ordered Hf0.5Zr0.5 [#187] (3 GPa) was studied in DFT (LDA), where its calculated band gap Eg equals 0.00 eV. Within PBE+D3(BJ), ordered W0.5Mo0.5Se0.25Te1.75 [#6] ((001) in-plane biaxial strain of +2%, no out-of-plane cell relaxation) is found to have a calculated band gap Eg of 0.00 eV. Within HSE06@PBE, antimony trisulfide [#62] is found to have a calculated band gap Eg of 1.71 eV. Experimentally, Sb2S3 (Pnma) has a band gap of 1.7 eV (0 K). Ruddlesden–Popper Li2SrNb2O7 [#63] was studied in HSE06@PBE, where its calculated band gap Eg equals 3.72 eV. Within DFT (PBE), YInN2 [R-3m] is found to have a calculated band gap Eg of 1.49 eV. dicobalt silicide [#194] (16 GPa) was studied in DFT (r2SCAN), where its calculated band gap Eg equals 0.00 eV. When Co2Si (Pnma) at ambient pressure is measured, the band gap is 0 eV (metallic, no gap). lanthanum niobate [#65] was studied in GW (G₀W₀@PBEsol), where its calculated band gap Eg equals 3.39 eV. As measured, LaNbO4 (monoclinic fergusonite, C2/c) has a band gap of 4.35 eV (powder, UV-vis diffuse reflectance). Within PBE0, 3R-tungsten disulfide [#160] (shear strain of +3.6% between the [1-100] and [0001] directions) is found to have a calculated band gap Eg of 2.13 eV. In the lab, unstrained WS2 (3R, R3m) shows an optical gap of 2.07 eV. rutile nickel fluoride was studied in mBJ, where its calculated band gap Eg equals 6.31 eV. Measurements on it find a band gap of 9.0 eV. Within revTPSS, ordered In0.5GaAl0.5O3 [#146] is found to have a calculated band gap Eg of 2.59 eV. ordered BaZr0.5Ti0.5O3 [#123] ((001) biaxial strain, ε = +1.2%) was studied in hybrid DFT (HSE06), where its calculated band gap Eg equals 3.67 eV. As measured, unstrained BaZr0.5Ti0.5O3 (alloy, Pm-3m) has a band gap of 3.3 eV (diffuse reflectance). Ba2SrO3 [P-3m1] (at 4 GPa) was studied in DFT (PBEsol), where its calculated band gap Eg equals 2.10 eV. Within HSE06@PBE, Sn2GeSiO8 [I-4] (+1.6% biaxial strain in the (110) plane) is found to have a calculated band gap Eg of 3.23 eV. Ca2SbI [#156] was studied in DFT (PBEsol), where its calculated band gap Eg equals 1.55 eV. A sheet of TiPt2Se3S3 was studied in HSEsol (remark: doubtful: the step to a band edge, which was taken from another method's bands, may not hold here), where its calculated band gap Eg equals 0.44 eV. A two-dimensional (2D) nanosheet of NbPtS4 (biaxial in-plane strain ε = +2.4%) was studied in DFT (PBE), where its calculated band gap Eg equals 0.00 eV.